| Compound | Space group | Case | Functional | Result | measured |
|---|---|---|---|---|---|
| SrHgO2 | R-3m | Na on Sr's site | the study of a defect (r²SCAN, against HSE06's band edges, with one trapped carrier's self-interaction removed) | defect's formation energy in mid-gap, under the growth that favours it 0.92 eV | - |
| LiZn8GaSe2S8 | No. 10 | - | r²SCAN+rVV10 | shear modulus 26 GPa; Young's modulus 67 GPa | - |
| Ti4Pt4AlGe3 | No. 215 | - | r²SCAN | bulk modulus 163 GPa | - |
| Ga27As26N | P1 | - | HSE06 | calculated band gap 1.1 eV | - |
| TlMg3Te24O52 | R3 | no spin | r²SCAN | formation energy -1.2 eV per atom | - |
| LiSbTeO6 | No. 163 | - | r²SCAN | magnetic moment 0.0 μB per atom | - |
| Zr4Ti5N10 | No. 2 | - | r²SCAN | calculated band gap 0.0 eV | - |
| Ag20Ge10OS20 | No. 2 | H interstitial | r²SCAN, against HSE06's band edges | defect's donor level, below the conduction-band bottom 0.51 eV; defect's deepest level, from the nearer band edge 0.51 eV; defect's acceptor level, above the valence-band top 1.15 eV; formation energy of interstitial H⁺ at the valence-band top 0.42 eV | - |
| KScSe2 | No. 166 | As substituting for Se | r²SCAN, against HSE06's band edges | defect's acceptor level, above the valence-band top 0.74 eV; peak energy of the acceptor's emission 1.12 eV; defect's classical barrier to capture 0.69 eV | - |
| Hf9Si8N16 | C2/m | - | r²SCAN | calculated band gap 0.0 eV | - |
| thallium(III) arsenate | No. 141 | - | r²SCAN+rVV10 | magnetic moment 0.0 μB per atom | - |
| Sb4Se3 | No. 166 | (0001) slab | r²SCAN+D4 | work function 4.7 eV | - |
| Ni2Fe3Te4 | No. 12 | - | r²SCAN, with faces that a learned potential relaxed and DFT didn't | formation energy of a 5 nm particle, from slabs that a learned potential relaxed and DFT didn't -0.001 eV per atom | - |
| cobalt monogermanide | No. 189 | spin polarisation off | r²SCAN | calculated band gap 0.0 eV | CoGe (P213): band gap = 0 eV (metallic, no gap) |
| Ta6Au5C4 | P-3m1 | - | r²SCAN | shear modulus 92 GPa; Young's modulus 241 GPa | - |
| Be2InTaN4 | I-42m | - | HSE06 | calculated band gap 3.6 eV | - |